Formula  Space group  System  Functional  V/N [Å³/atom]  measured
HfSiO₄  Fmmm  -  GGA-PBEsol  23.5  HfSiO4 (I41/amd): volume = 10.73 Å³/atom (diffraction)
Cd₂SnGeAs₄  C2  -  PET-OMat-S (machine-learned potential)  28.0  -
CsAlHf₂S₅O  Amm2  -  GGA-PBE  23.7  -
SrAl₂SnO₆  P4/mmm  -  GGA-PBEsol  10.3  -
In₂AsSb  P4̄m2  -  MACE-MPA-0 (machine-learned potential)  32.9  -
PbMnPAs  P3m1  -  GGA-PBE  22.1  -
Cd₂SeTe  R3m  biaxially strained by -1.5% in the (0001) plane  bond-order (force field)  30.1  -
4H-SnS2  P63mc  -  PBE+D3(BJ)  22.6  -
ZrNb5  P2/m  +1.5% uniaxial strain along [010]  ADP (force field)  18.6  -
Ge2N2O  Cmc21  -2.4% biaxial strain in the (100) plane  GGA-PBEsol  13.4  unstrained Ge2N2O (Cmc21): volume = 13.68 Å³/atom (diffraction)
La2YLuO6  Pm  -  GGA-PBE  15.0  -
IrNi₃Si₄  Pm  biaxially strained by +1.5% in the (010) plane  SevenNet-0 (machine-learned potential)  12.8  -
Ag₂Ga₂TeSe₃  Fmm2  -  r2SCAN meta-GGA  26.2  -
HfReS₂Se₂  P6̄m2  -  DFT-LDA  20.1  -
RbLiTa₂O₆  Pmm2  -  PET-OMAD-S (machine-learned potential)  12.7  -
MnCo3Ni  R3m  -  MEAM (force field)  11.2  -
PtSi  P2₁3  -  WC  14.8  PtSi (Pnma): volume = 14.95 Å³/atom (diffraction)
SrRuO₃  C2/m  biaxially strained by -2% in the (100) plane  MACE-MPA-0 (machine-learned potential)  13.1  unstrained SrRuO3 (Pnma): volume = 12.08 Å³/atom (diffraction)
Ga₂AsSb  Pmm2  -  GGA-PBEsol  20.7  -
SiC  P6₃/mmc  -  DFT-LDA  14.1  SiC (51-layer polytype, R3m): volume = 10.34 Å³/atom (diffraction)
Na₂CsScF₆  I4/m  -  PET-MAD-S 1.6+D3(BJ) (machine-learned potential)  18.1  -
Ba₂ZrPbO₆  P4/mmm  -  GGA-PBE  15.7  -
NaSb  P63/mmc  -  PBE+D3(BJ)  35.9  NaSb (P21/c): volume = 29.80 Å³/atom (diffraction)
InGa₄P₄Sb  R3m  ε_[0001] = +1%, uniaxial  GGA-PBEsol  22.9  -